DFT results

Task: estimate the r²SCAN result for Ti7Pd9Sb9 (P-4n2, No. 118).
Answer: volume 21.0 Å³ per atom

Task: estimate the Meep, on r2SCAN with the gap of HSE06 result for NaPb2LaSnSe5 (P1, No. 1).
Answer: wire-grid extinction ratio at 365 nm 46.5 dB and wire-grid transmittance at 365 nm 59 %

Task: estimate the Boltzmann equation in r2SCAN, with O's mass set to 4 result for La2MgGeO6 (R-3, No. 148) (temperature: 300, mass of: O, mass: 4.0).
Answer: share of the lattice thermal conductivity that is tunnelling between modes at 300 K by the Boltzmann equation in r2SCAN, with one element's mass changed 5.09 %, share of the heat-carrying phonons' scattering that is by four-phonon collisions at 300 K by the Boltzmann equation in r2SCAN, with one element's mass changed 19.0 %, free path beyond which half of the heat is carried at 300 K by the Boltzmann equation in r2SCAN, with one element's mass changed 40.8 nm, lattice thermal conductivity along a at 300 K by the Boltzmann equation in r2SCAN, with one element's mass changed 5.96 W/(m K), lattice thermal conductivity along b at 300 K by the Boltzmann equation in r2SCAN, with one element's mass changed 5.96 W/(m K) and lattice thermal conductivity along c at 300 K by the Boltzmann equation in r2SCAN, with one element's mass changed 7.83 W/(m K)

Q: What does r2SCAN+U give for V3B7O12NI (I-4c2)?
A: The volume is 9.4 Å³ per atom.

Task: estimate the r²SCAN result for Ni2RuAl3 (P-3m1, No. 164).
Answer: volume 12.3 Å³ per atom

Q: What does DD-r2SCANH with spin-orbit coupling give for CuAlSi2As4 (P-42c, No. 112)?
A: The excess of the least direct gap over the band gap by DD-r2SCANH is 0.32 eV.

Measurements on CaCo3Ti4O12 (Im-3) find an ordered moment of 3.76 μB (for Co, 1.6 K, neutron powder diffraction).
Q: What does r2SCAN+U give for CaCo3Ti4O12 (Im-3, No. 204) (remark: the magnetic order is undecided)?
A: The largest atomic moment is 2.56 μB, the magnetisation is 0.51 T and the lead of parallel spins over the best other order is 0.0 meV per magnetic atom.

Experiment gives GaP (F-43m) a surface energy of 2.6 J/m² (single crystal, (100) face, indentation bend fracture).
Task: estimate the r²SCAN result for the (11-21) 6H-GaP surface.
Answer: surface energy 0.99 J/m²

Q: What does r2SCAN+D4 give for the (0001) Hf2C surface (R-3m, No. 166)?
A: The work function is 4.61 eV.

Q: What does HSE give for NaLiCa4Sb2O2 (Pmm2, No. 25) (remark: or more)?
A: The hole mass in HSE06, in the heaviest direction is 50 mₑ.

Q: What does r2SCAN+rVV10 give for Ba2OSe (Pmmn, No. 59)?
A: The net moment is 0.00 μB per atom.

Q: What does r2SCAN+U give for V2WO6 (P42/mnm)?
A: The free path beyond which half of the heat is carried at 300 K by the Boltzmann equation in r2SCAN+U is 32.8 nm and the share of the heat-carrying phonons' scattering that is by four-phonon collisions at 300 K by the Boltzmann equation in r2SCAN+U is 4.9 %.